Calculated properties

Compound  Symmetry  Case  Theory  Remark  Result  observed
hexagonal La₅Sn₃  P6₃/mcm  -  PBE+D3(BJ)  -  density of states within about 0.4 eV of the Fermi level 1.093 states/eV per atom  -
In₅GaSe₆  -  sheet, +1% equibiaxial in-plane strain  PBEsol  -  energy relative to the unstrained cell 1.099 meV/atom; mean in-plane stress, positive in tension 0.715 N/m  -
orthorhombic Fe₆Co₅Ni  Cmmm  ε_biax = +1% in the (001) plane, all other strains zero  CHGNet 0.3.0 (machine-learned potential)  doubtful: it relaxed to a cell whose proportions differ from the given one's by over 8%  energy relative to the unstrained cell 2.223 meV/atom; mean in-plane stress, positive in tension 3.129 GPa  -
ordered In₀.₅Ga₀.₅Se  -  sheet, +4% equibiaxial in-plane strain  LDA  -  computed smallest direct gap 1.048 eV  -
CsCl-type LaCd  Pm-3m  -  PBEsol  -  density 7.252 g/cm³; mean distance to the nearest neighbour 3.344 Å; lattice constant a 3.861 Å; mean distance from the Cd site to its 8 nearest neighbours 3.344 Å  a = 3.9 Å (diffraction)
rhombohedral CsLaNF  R3m  -  PBEsol  -  computed smallest direct gap 1.477 eV  -
KNaNb2O6  R3m  -  SevenNet-0 (machine-learned potential)  -  energy of formation -2.5 eV per atom  -
trigonal Sc₂Ge₂Te₅  P-3m1  biaxially strained by +1.6% in the (0001) plane  HSE06  -  computed smallest direct gap 1.047 eV  -
rhombohedral KHgAs₃O₆  R3  -  PBEsol  -  elastic constant C33 57.39 GPa; elastic constant C44 7.68 GPa; Poisson's ratio (Hill average) 0.372; longitudinal speed of sound in a polycrystal 3.008 km/s; transverse speed of sound in a polycrystal 1.356 km/s; elastic Debye temperature 169.7 K  -
trigonal GaAl₅N₆  P3m1  -  HSE06@PBE  -  computed smallest direct gap 4.834 eV  -
trigonal WVN₂  P3m1  -  LDA  -  lattice constant a 2.971 Å; lattice constant c 5.674 Å; density 10.06 g/cm³; mean distance to the nearest neighbour 1.872 Å; shortest distance from W to its first shell of neighbours 1.955 Å; longest distance from W to its first shell of neighbours 2.077 Å  -
orthorhombic Ga₂AlP₃  Cmc2₁  biaxially strained by +1.6% in the (100) plane  PET-OMat-S (machine-learned potential)  -  volume 21 Å³ per atom  -
orthorhombic ordered Ge₀.₅Si₀.₅O₂  Cmmm  -  PET-OMAD-S (machine-learned potential)  -  volume 9 Å³ per atom  -
orthorhombic SnMoS₅  Pmn2₁  -  PBEsol  -  volume 27 Å³ per atom  -
K2PbSnBr6  P4/mmm  -  PBE  -  volume 42 Å³ per atom  -
tetragonal palladium dioxide  P4₂/mnm  -  PBEsol  -  energy of formation -0.4 eV per atom  -
hexagonal close-packed magnesium  -  P = 1.5 GPa  PW91  doubtful  density of states within about 0.2 eV of the Fermi level 0.368 states/eV per atom  -
cubic aluminum phosphide  -  ε_biax = +1.6% in the (110) plane, all other strains zero  PBE  -  computed band gap 1.6 eV  unstrained AlP (F-43m): band gap = 2.49 eV (300 K, indirect)
monoclinic WTi₃Si₄  Pm  +1% [100] uniaxial strain  PBEsol  -  volume 14 Å³ per atom  -
tetragonal CaMgNF  I-4m2  -  r2SCAN  -  energy of formation -2.0 eV per atom  -
Zr2N2ClBr  Pmm2  on the lattice of Ti2N2ClBr  PET-OMat-S+D3(BJ) (machine-learned potential)  without LO-TO splitting  top optical phonon 776 cm⁻¹  -
orthorhombic Sr₂ZrHfO₆  Pmm2  keeping the Sr₂ZrTiO₆ lattice  rSCAN  -  mean electron mass 0.60 electron masses  -
GeSiS4  I-4  +3% uniaxial strain along [001], other dimensions held  PBE0@PBE  -  computed smallest direct gap 4.304 eV  -
TiSi2O6  C222  -  MACE-MPA-0 (machine-learned potential)  without LO-TO splitting  top optical phonon 1098 cm⁻¹  -